DFT results

[DFT-PBE] Sc₂In₂AlGaN₆ (#6): lattice parameter along the a axis = 5.537 Å, cell length b = 3.178 Å, unit-cell parameter c = 7.675 Å, ρ_calc = 6.151 g/cc, mean nearest-neighbour distance = 2.179 Å, β (conventional cell) = 90.19 degrees
[PBE+D3(BJ)] Mo₂VReS₈ (#187), biaxial ε∥ = +1%, (0001) plane: lattice parameter along the a axis = 3.183 Å, unit-cell parameter c = 23.60 Å, ρ_calc = 5.497 g/cc, mean nearest-neighbour distance = 2.388 Å, shortest bond length from S to its first coordination sphere = 2.352 Å, distance from S to its farthest first-shell neighbor = 2.410 Å
[PBE+D3(BJ)] CdI2-type MgI₂ (#164), biaxial ε∥ = +1.2%, (0001) plane: lattice parameter along the a axis = 4.170 Å, unit-cell parameter c = 6.780 Å, ρ_calc = 4.523 g/cc, mean nearest-neighbour distance = 2.924 Å, shortest bond length from I to its first coordination sphere = 2.924 Å, distance from I to its farthest first-shell neighbor = 2.924 Å; vs experiment: unstrained MgI2 (CdI2 type, P-3m1): a = 4.14, c = 6.9 Å; unstrained MgI2 (hexagonal, P-3m1): density 4.43 g/cm³
[DFT-PBEsol] Mn2NiO3 (P-3m1): lattice parameter along the a axis = 3.078 Å, unit-cell parameter c = 7.196 Å, ρ_calc = 6.089 g/cc, mean nearest-neighbour distance = 2.130 Å, shortest bond length from O to its first coordination sphere = 2.116 Å, distance from O to its farthest first-shell neighbor = 2.197 Å
[DFT-PBEsol] In₃Al₄P₃As₄ (#160), uniaxial strain ∥ [0001]: -0.8%: lattice parameter along the a axis = 4.076 Å, unit-cell parameter c = 69.40 Å, ρ_calc = 4.215 g/cc, mean nearest-neighbour distance = 2.450 Å, shortest bond length from P to its first coordination sphere = 2.347 Å, distance from P to its farthest first-shell neighbor = 2.545 Å
[DFT-PBEsol] K₅AuO₂I₂ (#55), pressure: 4 GPa: lattice parameter along the a axis = 6.830 Å, cell length b = 13.43 Å, unit-cell parameter c = 5.222 Å, ρ_calc = 4.705 g/cc, mean nearest-neighbour distance = 2.555 Å, shortest bond length from O to its first coordination sphere = 2.004 Å; vs experiment: K5AuO2I2 (Pbam): a = 7.204, b = 14.027, c = 5.511 Å (diffraction, on the paper's own axes)
[DFT-PBE] Y₃CeO₄ (#38), pressure: 15 GPa: lattice parameter along the a axis = 3.611 Å, cell length b = 7.266 Å, unit-cell parameter c = 10.32 Å, ρ_calc = 5.774 g/cc, mean nearest-neighbour distance = 2.209 Å, mean distance between the yttrium site and the 4 closest atoms = 2.211 Å
[DFT-PBE] GeSi₂O₆ (#5), biaxial ε∥ = +0.5%, (010) plane: lattice parameter along the a axis = 8.847 Å, cell length b = 4.993 Å, unit-cell parameter c = 5.613 Å, ρ_calc = 3.011 g/cc, mean nearest-neighbour distance = 1.656 Å, shortest bond length from O to its first coordination sphere = 1.638 Å